At the r²SCAN+SOC level, CdHgZn3S3Te2 (Cm) shows a computed band gap of 0.69 eV.
At the SevenNet-l3i5 (machine-learned potential) level, tetragonal NaMgBN2 (I-4m2) (-2.25% uniaxial strain along [001], other dimensions held) shows a strain energy Es of 2.388 meV per atom and a uniaxial normal stress (compression negative) of -2.241 GPa.
According to DFT (r2SCAN), PbNb2GaSb2 (P-4m2) has a cell volume per atom of 21.0 Å^3/atom.
According to DFT-PBEsol, orthorhombic Cs2Au2Se3S (Amm2) has a cell volume per atom of 30.6 Å^3/atom.
According to SevenNet-l3i5 (machine-learned potential), NiTaP2 (P63/mmc) has a wavenumber of the lowest-lying optical phonon at the Brillouin zone centre (negative if imaginary) of 77.97 cm-1.
According to DFT-PBEsol, tetragonal ScCo2NiC (P4/mmm) has a cell volume per atom of 10.8 Å^3/atom.
At the PBEsol+SOC level, Sc3Co (P63/mmc) (on the lattice of Sc3Sn) shows a net spin moment of 0.04 Bohr magnetons per atom.
At the DFT-PBEsol level, Cs4BeBi2 (R-3m) shows an incompressibility of 11 GPa.
According to hybrid DFT (HSE06), hexagonal InMnO3 (P6_3/mmc) (at 3 GPa) (remark: without LO-TO splitting) has a highest phonon wavenumber at q = 0 (without LO–TO splitting) of 755 cm-1. In the lab, InMnO3 (hexagonal ferroelectric P6_3cm, P63cm) at ambient pressure shows a highest zone-centre phonon of 680 cm⁻¹ (10 K, polarised Raman spectroscopy).
According to hybrid DFT (HSE06), Ti3Pt4 (I4/mmm) (on the lattice of Ti3Cu4) has a N(E) within ~0.2 eV of EF of 0.629 states/eV per atom.
At the DFT (r2SCAN) level, cubic TiRuAl2 (F-43m) (at 4 GPa) shows a cell volume per atom of 14.0 Å^3/atom.
At the PET-MAD-S 1.6 (machine-learned potential) level, monoclinic Na2CdThTe4 (P2/m) shows an enthalpy of formation of -1.13 eV per atom.
At the PBEsol+SOC level, Sr2Sn (Fm-3m) (at 2 GPa) shows a computed band gap of 0.31 eV.
According to DFT (r2SCAN), rhombohedral Pd4Ag (R-3m) has a wavenumber of the lowest-lying optical phonon at the Brillouin zone centre (negative if imaginary) of 47.92 cm-1.
At the optB88-vdW level, WC-type NbN (P-6m2) (+2.4% shear strain between [11-20] and [0001]) (remark: without LO-TO splitting) shows a highest phonon wavenumber at q = 0 (without LO–TO splitting) of 535 cm-1.
According to HSE06+BSE, CsKTiF6 (P312) has an electron–hole binding energy of the lowest direct excitonic state of 4.123 eV, an optical gap (lowest bright exciton) of 4.196 eV and an index of refraction at 589 nm (excitons included) of 1.526.
According to PBEsol+D3(BJ), 2H-ZnSe (-3% biaxial strain in the (10-10) plane) has a wavenumber of the lowest-lying optical phonon at the Brillouin zone centre (negative if imaginary) of 41.17 cm-1, an average electronic part of the relative permittivity of 7.191 and a direction-averaged n(0) of 2.682. As measured, unstrained ZnSe (F-43m) has an electronic permittivity of 6.2 and a refractive index of 2.4 (at 2500 nm).
According to r²SCAN+rVV10, SnCd4Se4Te (R3m) (on the lattice of SnGe4Se4Te) has a wavenumber of the lowest-lying optical phonon at the Brillouin zone centre (negative if imaginary) of 34.62 cm-1.
At the r²SCAN+D3(BJ)-ATM level, rhombohedral In3GaSe2S2 (R3m) (remark: without LO-TO splitting) shows a highest phonon wavenumber at q = 0 (without LO–TO splitting) of 291 cm-1.
According to DFT (r2SCAN), orthorhombic V3MoSi2 (Cmmm) has a N(E) within ~0.2 eV of EF of 0.779 states/eV per atom.
At the DFT (LDA) level, rhombohedral Rb2InLaI6 (R3) (at 1 GPa) shows a wavenumber of the lowest-lying optical phonon at the Brillouin zone centre (negative if imaginary) of 28.45 cm-1.
According to hybrid DFT (HSE06), tetragonal CaCu2SiSe4 (I-42m) has a computed lowest direct band-gap energy E_dir of 2.455 eV, an orientationally averaged effective hole mass (harmonic average) of 0.641 m_e, an isotropic shear modulus μ (Hill approximation) of 14.19 GPa, an E_VRH of 38.95 GPa, a second-order elastic constant C11 of 84.89 GPa and a second-order elastic constant C12 of 55.62 GPa.
According to DFT-PBEsol, tetragonal BaYSe2F (P4/mmm) (-3% biaxial strain in the (001) plane, other dimensions held) has a strain energy Es of 25.60 meV per atom and a mean in-plane stress σ∥ (positive = tensile) of -5.592 GPa.
According to DFT-PBEsol, Rb2MgZn2Se4 (C2/m) has an average electronic part of the relative permittivity of 5.407 and a direction-averaged n(0) of 2.325.